Computed values

Calculations on a (0 0 1) slab of cubic magnesium monoxide (Pm-3n, No. 223) (9.4 Å thick film) with revTPSS yield an IP of 4.29 eV. Experimentally, MgO (Fm-3m) has an ionisation energy of 9.1 eV (UPS).

Calculations on a (0 1 0) slab of monoclinic Ga2GeSiO7 (Cm, No. 8) (8.2 Å thick film) with HSE06@PBE yield an E_vac − E_CBM of 4.43 eV.

Calculations on the (100) surface of Ge3Si (C2/m) (6.5 Å film, hydrogen-capped) with r²SCAN yield a surface energy referenced to the bulk and molecular H2 of 0.283 J/m².

With GGA-PBEsol, we obtain for monoclinic Ti3VO8 (Cm, No. 8) a ΔE_f of -2.93 eV per atom.

Calculations on a substitutional lead impurity at the scandium site (Pb_Sc) in tetragonal YSc2N3 (I4/mmm, No. 139) (1 out of 10) with GGA-PBEsol (remark: doubtful) yield a N(E) within ~0.4 eV of E_F of 0.117 states/eV per atom.

With PET-MAD-S 1.6+D3(BJ) (machine-learned potential), we obtain for trigonal ZrSn3Se8 (P-3m1, No. 164) a ΔE_f of -0.69 eV per atom.

With GGA-PBE, we obtain for a (11-20) slab of hexagonal WSiC2 (P6_3mc, No. 186) (4.7 Å thick film) a work function φ of 4.65 eV.

Calculations on the (110) surface of CrAu4 (I4/m) (13.8 Å film) with LDA yield a magnetization M of 0.77 μB per atom.

With GGA-PBEsol, we obtain for the (100) surface of FeTa2O6 (P42/mnm) (4.8 Å film) a ⟨d_NN⟩ of 1.883 Å, a film thickness t from the outermost nuclear positions of 4.590 Å and a separation of the closest pair of atoms of 1.845 Å.

With LDA, we obtain for a (1 0 0) slab of monoclinic Y2Sc3N5 (C2/m, No. 12) (19.1 Å thick film) an IP of 2.97 eV.

With PET-OMat-S (machine-learned potential), we obtain for a substitutional lead impurity at the gallium site (Pb_Ga) in trigonal GaAlSbBi (P3m1, No. 156) (biaxially strained by +0.75% in the ordered crystal's own (0001) plane, 1 out of 9) a substitution energy E_sub of 0.66 eV.

With GGA-PBE, we obtain for the (100) surface of SrBiO2I (Cmcm) (11.7 Å film) an E_vac − E_CBM of 4.35 eV.

With GGA-PBEsol, we obtain for hexagonal ZrTi2 (P-6m2, No. 187) a mean atomic volume of 18.3 Å³/atom.

With GGA-PBE, we obtain for monoclinic Ba2BiTaO6 a theoretical lowest direct bandgap of 2.643 eV. In experiments on Ba2BiTaO6 (R-3), the band gap is 3.2 eV (film, 40 nm, optical absorption).

With GGA-PBEsol, we obtain for a (0 0 1) slab of cubic zirconium monogermanide (Fm-3m, No. 225) (16.2 Å thick film) a surface energy of 1.06 J/m².

With GGA-PBE, we obtain for a (0 1 0) slab of monoclinic hafnium zirconate (P2_1/m, No. 11) (7.2 Å thick film) an IP of 5.94 eV.

Calculations on orthorhombic LaPd2P2 (Fmmm, No. 69) with vdW-DF-cx yield a mean atomic volume of 17.3 Å³/atom.

Calculations on the (100) surface of ThOSe (P4/nmm) (8.0 Å film) with r²SCAN yield a ⟨d_NN⟩ of 2.530 Å, a film thickness t from the outermost nuclear positions of 6.376 Å and a separation of the closest pair of atoms of 2.227 Å.

Calculations on diamond cubic elemental silicon (Fd-3m, No. 227) with GGA-PBEsol yield a lattice parameter along the a axis of 5.431 Å, a density ρ of 2.329 g/cm3, a ⟨d_NN⟩ of 2.352 Å and a minimum pair distance r_min (H atoms omitted) of 2.352 Å. When Si (Fd-3m) is measured, a = 5.431 Å (face-centred cubic) and the density is 2328 kg/m³ (diamond, 298 K).

Calculations on a neutral tantalum vacancy (V_Ta) (3-fold site) in hexagonal TaNbN2 (P-6, No. 174) (36 atoms per supercell, pure elements as reference) with MACE-MPA-0 (machine-learned potential) yield an energy of formation of 1.94 eV.

With MACE-MPA-0 (machine-learned potential), we obtain for K4BiSbO5 (Amm2) a ΔE_f of -1.46 eV per atom.

With PET-OMat-S (machine-learned potential), we obtain for a (0 1 0) slab of monoclinic Ge2SeTe (Cm, No. 8) (6.1 Å thick film) a surface energy of 0.35 J/m².

With LDA, we obtain for a 2D form of rhombohedral boron nitride (layer count 1) a theoretical band gap E_g of 4.54 eV. Measurements on BN (R3m) find an optical gap of 6.15 eV (film, 1 layer, 4 K, deep-UV reflectance contrast).

Calculations on rhombohedral GaBAsSb (R3m, No. 160) with GGA-PBEsol yield a second-order elastic constant C13 of 35.29 GPa, a second-order elastic constant C33 of 192.7 GPa, a second-order elastic constant C44 of 48.10 GPa, a polycrystalline Poisson's ratio ν (Hill average) of 0.221, a Vickers hardness H_V from an empirical formula of 8.652 GPa and a longitudinal wave velocity of the polycrystalline aggregate of 5.320 km/s.

Calculations on a substitutional zirconium impurity at the hafnium site (Zr_Hf) (14-fold site) in hexagonal Hf5Sb4 (P6_3/mcm, No. 193) (1 out of 20) with GGA-PBE yield a N(E) within ~0.4 eV of E_F of 0.581 states/eV per atom.

Calculations on the (100) surface of ZrO2 (P42/nmc) (3.6 Å film) with SevenNet-0 (machine-learned potential) yield a surface energy of 0.81 J/m². In the lab, ZrO2 (tetragonal, P42/nmc) shows a mean surface energy of 0.9 J/m² (nanostructure, surface enthalpy, nanocrystalline samples, area from XRD crystallite size, oxide melt solution calorimetry).

With rev-vdW-DF2, we obtain for a neutral germanium vacancy (V_Ge) in rhombohedral GeSb2Se4 (R3m, No. 160) (28 atoms per supercell, pure elements as reference) an energy of formation of 1.44 eV.

Calculations on a (1 0 0) slab of tetragonal Y2ScInN4 (I4/mmm, No. 139) (7.2 Å thick film) with PBE0 yield an IP of 4.32 eV.

With r2SCAN+D4, we obtain for rhombohedral diantimony trisulfide (R-3m, No. 166) a directionally averaged hole effective mass (harmonic mean) of 0.765 m₀.

Calculations on 2H-vanadium(IV) sulfide with LDA yield a N(E) within ~0.2 eV of E_F of 0.927 states/eV per atom, a spin polarization ratio near the Fermi energy of -10.57 % and a maximum atom-resolved spin moment of 0.260 μ_B.

With r2SCAN+D3(BJ), we obtain for a 2D form of trigonal In2SeS (P3m1, No. 156) (layer count 1) (remark: doubtful) an IP of 6.57 eV.

Calculations on neutral antisite silicon on the germanium sublattice (Si_Ge) (site 4 of 6) in monoclinic SiGe (Cm, No. 8) (periodic cell with 36 atoms) with GGA-PBEsol yield a mean outward relaxation of the nearest neighbours around the defect of -0.040 Å and a maximum host-atom displacement of 0.041 Å.